crystal  space group  system  theory  remark  result  experiment
orthorhombic ordered Si0.5Ge0.5  Imm2  -  GFN1-xTB (tight binding)  -  aggregate shear-wave velocity VS 3.303 km/s; θD from the mean sound velocity 384.5 K  -
rutile-type CoF2  -  -  GGA-PBE  -  aggregate shear-wave velocity VS 2.708 km/s; θD from the mean sound velocity 396.7 K  transverse speed of sound 2.92 km/s (rutile, polycrystal), Debye temperature 428 K (from elastic constants)
tetragonal LaPbAlTiO6  P4/nmm  -  MACE-MPA-0 (machine-learned potential)  -  aggregate shear-wave velocity VS 3.737 km/s; θD from the mean sound velocity 542.4 K  -
wurtzite BP  -  -  rev-vdW-DF2  -  aggregate shear-wave velocity VS 7.436 km/s; θD from the mean sound velocity 1067 K  BP (F-43m): Debye temperature 985 K
CsNaCl2  Cmcm  -  GGA-PBEsol  -  aggregate shear-wave velocity VS 1.764 km/s; θD from the mean sound velocity 188.5 K  -
δ-WN  P-6m2  -  GGA-PBE  -  aggregate shear-wave velocity VS 3.222 km/s; θD from the mean sound velocity 494.0 K  -
orthorhombic MgZn2Se3  Imm2  -  DFT-LDA  -  aggregate shear-wave velocity VS 2.231 km/s; θD from the mean sound velocity 262.4 K  -
trigonal Hf3TiAl2C2  P-3m1  ordered, space group P-3m1, 17% unlike pairs  PET-MAD-S 1.6 (machine-learned potential)  -  aggregate shear-wave velocity VS 3.604 km/s; θD from the mean sound velocity 470.9 K  -
layered hexagonal AlN  P63/mmc  -  GGA-PBEsol  -  aggregate shear-wave velocity VS 5.963 km/s; θD from the mean sound velocity 922.8 K  AlN (P63mc): transverse speed of sound 6.27 km/s (ceramic, density 3.23 g/cm3); AlN (wurtzite, P63mc): Debye temperature 950 K (0 K, calorimetric)
InSc5N6  R32  -  GGA-PBE  -  aggregate shear-wave velocity VS 3.907 km/s; θD from the mean sound velocity 542.4 K  -
zincblende SiC  -  -  SevenNet-l3i5 (machine-learned potential)  -  aggregate shear-wave velocity VS 6.277 km/s; θD from the mean sound velocity 945.9 K  Debye temperature 1200 K (3C); SiC (phase not stated): transverse speed of sound 7.52 km/s (ceramic, 293 K, sintered)
cubic perovskite BaNbO3  -  -  GGA-PBEsol  -  aggregate shear-wave velocity VS 3.750 km/s; θD from the mean sound velocity 522.5 K  -
GeSi3  P2/m  -  DFT-LDA  -  aggregate shear-wave velocity VS 4.348 km/s; θD from the mean sound velocity 526.0 K  -
Ag2ZnSnS4  I-4  -  GGA-PBEsol  -  aggregate shear-wave velocity VS 1.945 km/s; θD from the mean sound velocity 232.1 K  -
monoclinic MoMnN  P2/c  -  PET-OMat-S (machine-learned potential)  -  aggregate shear-wave velocity VS 3.283 km/s; θD from the mean sound velocity 487.5 K  -
Sn2Ge2SeS2Te  P1  -  MACE-MPA-0 (machine-learned potential)  -  aggregate shear-wave velocity VS 1.445 km/s; θD from the mean sound velocity 159.4 K  -
fcc Fe  Fm-3m  -  GGA-PBE  not the ground state  aggregate shear-wave velocity VS 4.006 km/s; θD from the mean sound velocity 602.6 K  Fe (Im-3m): transverse speed of sound 3.2 km/s (isotropic average), Debye temperature 460 K (calorimetric, fit at T near theta/2)
orthorhombic Al3PAs2  Imm2  constrained to the Ga3PAs2 lattice  GGA-PBEsol  -  aggregate shear-wave velocity VS 3.531 km/s; θD from the mean sound velocity 419.7 K  -
rutile GeO2  -  -  GGA-PBEsol  -  aggregate shear-wave velocity VS 4.681 km/s; θD from the mean sound velocity 732.3 K  transverse speed of sound 4.902 km/s (rutile, 293 K, Hill average of single-crystal elastic constants, ultrasonic pulse), Debye temperature 870 K (tetragonal)
GaB2N2P  P3m1  -  GGA-PBEsol  -  aggregate shear-wave velocity VS 5.366 km/s; θD from the mean sound velocity 832.5 K  -
tetragonal Pb2TiSiO6  P4/mmm  -  GGA-PBEsol  -  aggregate shear-wave velocity VS 3.578 km/s; θD from the mean sound velocity 529.7 K  -
tetragonal CSi9  I-4  -  GFN1-xTB (tight binding)  -  aggregate shear-wave velocity VS 4.890 km/s; θD from the mean sound velocity 604.9 K  -
NaMnP  P4/nmm  -  GGA-PBEsol  -  aggregate shear-wave velocity VS 3.039 km/s; θD from the mean sound velocity 396.4 K  -
monoclinic ZnN2H4Se  P21  -  GGA-PBEsol  -  aggregate shear-wave velocity VS 2.019 km/s; θD from the mean sound velocity 300.5 K  -
orthorhombic Al3PSb2  Imm2  -  r2SCAN+D3(BJ)  -  aggregate shear-wave velocity VS 3.157 km/s; θD from the mean sound velocity 353.6 K  -
tetragonal ordered AlAs0.5Sb0.5  P-4m2  -  GGA-PBEsol  -  aggregate shear-wave velocity VS 2.880 km/s; θD from the mean sound velocity 322.1 K  -
AuAg  P4/mmm  -  GGA-PBEsol  -  aggregate shear-wave velocity VS 1.524 km/s; θD from the mean sound velocity 200.5 K  -
AlBPSb  R3m  -  GGA-PBE  -  aggregate shear-wave velocity VS 3.818 km/s; θD from the mean sound velocity 464.7 K  -
B2 AlNi  Pm-3m  -  GGA-PBEsol  -  aggregate shear-wave velocity VS 3.599 km/s; θD from the mean sound velocity 527.0 K; elastic tensor component C11 222.7 GPa; elastic tensor component C12 148.2 GPa; elastic tensor component C13 146.9 GPa; elastic tensor component C33 226.5 GPa  C11 212 GPa, C12 135.4 GPa (single crystal)
ZnSe  -  -  r2SCAN+D3(BJ)  -  aggregate shear-wave velocity VS 2.396 km/s; θD from the mean sound velocity 283.5 K  transverse speed of sound 2.46 km/s, Debye temperature 273 K (from elastic constants, from measured elastic constants)
triclinic NbMo3  P-1  -  SevenNet-0 (machine-learned potential)  -  aggregate shear-wave velocity VS 2.029 km/s; θD from the mean sound velocity 269.4 K  -
cubic CuAl3  Pm-3m  -  r²SCAN  -  aggregate shear-wave velocity VS 3.305 km/s; θD from the mean sound velocity 449.5 K  -